Calculated properties

| Formula | Space group | Case | Theory | Remark | Result | experiment |
|---|---|---|---|---|---|---|
| RuRh | #10 | - | DFT (PBE) | - | ρ 12.15 g/cc; mean NN distance 2.679 Å; unit-cell edge length a 4.689 Å; lattice parameter b 2.695 Å; lattice constant c 6.620 Å; conventional unit-cell parameter β 90.11 ° | - |
| InGaN2 | Cm | +0.5% uniaxial strain along [001] | DFT (PBEsol) | - | V/N 13.4 Å³/atom | - |
| BaFeSnTe4 | #82 | - | DFT (PBEsol) | doubtful | N(E) within ~0.2 eV of EF 0.208 states/eV per atom; DOS spin polarization near EF -83.38 % | - |
| Ho5Ni2In4 | #55 | - | DFT (PBE) | - | unit-cell edge length a 7.964 Å; lattice parameter b 17.82 Å; lattice constant c 3.594 Å | a = 7.886 Å (300 K, neutron powder diffraction, on the paper's own axes) |
| Ru | #225 | - | DFT (PBEsol) | - | stiffness matrix element C44 264.2 GPa; Poisson's ratio from the Hill-averaged bulk and shear moduli 0.252; longitudinal sound speed in the polycrystalline material 6.945 km s⁻¹; vt (polycrystal) 3.999 km s⁻¹; ΘD (elastic) 556.9 K | Ru (A3, P63/mmc): Debye temperature 580 K; Ru (P63/mmc): transverse speed of sound 3.93 km/s (single crystal, 295 K); Ru (hcp, P63/mmc): Poisson's ratio 0.25 (298 K, annealed), longitudinal speed of sound 6530 m/s (293 K) |
| Hf3ZrO8 | P-4m2 | +1.2% biaxial strain in the (001) plane | MS2 | - | calculated Eg^dir 4.525 eV | - |
| Sn2ZrGeS4Se4 | C2 | on the lattice of Sn2TiGeS4Se4 | DFT (r2SCAN) | - | mean NN distance 2.374 Å; avg. NN distance at the Zr site (4 neighbors) 2.481 Å | - |
| Ga3NPAs | #156 | - | DFT (r2SCAN) | - | formation energy -0.27 eV/atom | - |
| GeSi2 | P-3m1 | - | DFT (PBEsol) | - | stiffness matrix element C33 179.4 GPa; stiffness matrix element C44 53.07 GPa | - |
| MoNi | #123 | - | DFT (PBE) | - | ρ0λ within the basal plane 4.922 10⁻¹⁶ Ω m²; ρ × λ parallel to the c axis 7.510 10⁻¹⁶ Ω m²; VRH shear modulus G 87.19 GPa; E_VRH 232.8 GPa; stiffness matrix element C11 419.4 GPa; stiffness matrix element C12 103.3 GPa | - |
| YScSi2O7 | #12 | C2 site ordering, fraction of unlike pairs = 67% | DFT (PBEsol) | - | V/N 12.1 Å³/atom | - |
| Ge5C7 | Cm | at 2 GPa | DFT (PBEsol) | - | V/N 12.0 Å³/atom | - |
| hexagonal BN | - | at 1 gigapascals | rev-vdW-DF2 | - | calculated band gap 3.36 eV | BN (hexagonal, P63/mmc) at ambient pressure: band gap 6.4 eV (approximate) |
| WVN2 | #51 | - | PET-OMat-S (machine-learned potential) | without LO-TO splitting | highest phonon wavenumber at q = 0 (without LO–TO splitting) 632 cm^-1 | - |
| cubic GeTe | - | - | DFT (PBE) | - | formation energy -0.08 eV/atom | GeTe (R3m): formation enthalpy -33.5 kJ/mol, or -0.174 eV/atom |
| Pt2CuAl | P4/mmm | +3.6% uniaxial strain along [001] | DFT-LDA | - | lowest zone-centre optic mode frequency (negative when imaginary) 88.28 cm^-1 | - |
| Ta2O5 | #65 | -1.6% (001) biaxial strain | DFT-LDA | doubtful | conduction-band effective mass 0.37 mₑ | - |
| ordered Hf0.5Zr0.5N | #166 | - | WC | - | N(E) within ~0.2 eV of EF 0.310 states/eV per atom; avg. Fermi velocity vF 8.679 10⁵ m/s | - |
| In3PAs2 | P3m1 | - | GFN1-xTB (tight binding) | - | VRH shear modulus G 16.56 GPa; E_VRH 45.34 GPa; stiffness matrix element C11 83.15 GPa; stiffness matrix element C12 46.42 GPa; stiffness matrix element C13 41.91 GPa; stiffness matrix element C33 90.68 GPa | - |
| Ca3PbSe | #221 | at 1 gigapascals | PW91 | doubtful: differences from other cells or methods may come from unequal k-meshes, smearings or other settings | bulk modulus 38 GPa | - |
| bcc Cs | - | -3% (111) biaxial strain | DFT (PBE) | - | N(E) within ~0.2 eV of EF 1.265 states/eV per atom; avg. Fermi velocity vF 5.428 10⁵ m/s; average of the two in-plane principal stresses (tension taken as positive) -0.103 GPa | - |
| KNa2AgO2 | #107 | - | DFT (r2SCAN) | - | stiffness matrix element C13 35.67 GPa; stiffness matrix element C33 69.36 GPa; stiffness matrix element C44 0.84 GPa; Poisson's ratio from the Hill-averaged bulk and shear moduli 0.413 | - |
| Sn2Ge2SeS | P4mm | - | PET-OMAD-S (machine-learned potential) | - | V/N 21.9 Å³/atom | - |
| ordered Hf0.25Zr0.75O2 | #115 | +1.6% (110) biaxial strain | SevenNet-0 (machine-learned potential) | - | V/N 11.9 Å³/atom | - |
| CaIn2 | #194 | - | MACE-MPA-0 (machine-learned potential) | - | V/N 27.2 Å³/atom | - |
| Ba3S2Se | #187 | - | SCAN | without LO-TO splitting | highest phonon wavenumber at q = 0 (without LO–TO splitting) 234 cm^-1 | - |
| GaBP2 | #160 | at 4.5 gigapascals | PET-OMAD-S (machine-learned potential) | - | V/N 15.0 Å³/atom | - |
| InAlSb2 | Cm | - | WC | - | N(E) within ~0.4 eV of EF 0.535 states/eV per atom | - |
| Cu2CdSnO4 | #12 | -1.5% (001) biaxial strain | DFT (PBE) | - | unit-cell edge length a 11.74 Å; lattice parameter b 3.244 Å; lattice constant c 6.050 Å; ρ 6.154 g/cc; mean NN distance 1.932 Å; shortest center-to-vertex distance in the Cu coordination polyhedron 1.851 Å | - |
| B8 MgTe | - | +1% (10-10) biaxial strain | HSE06@PBE | - | calculated band gap 1.55 eV | unstrained MgTe (phase not stated): band gap 3.49 eV |
| δ-WN | #187 | +1.2% (0001) biaxial strain | optB88-vdW | - | V/N 10.5 Å³/atom | unstrained WN (P-6m2): volume 10.23 Å³/atom (diffraction) |
| antiperovskite Ca3PbO | Pm-3m | at 3 GPa | DFT (PBEsol) | without LO-TO splitting | highest phonon wavenumber at q = 0 (without LO–TO splitting) 321 cm^-1 | - |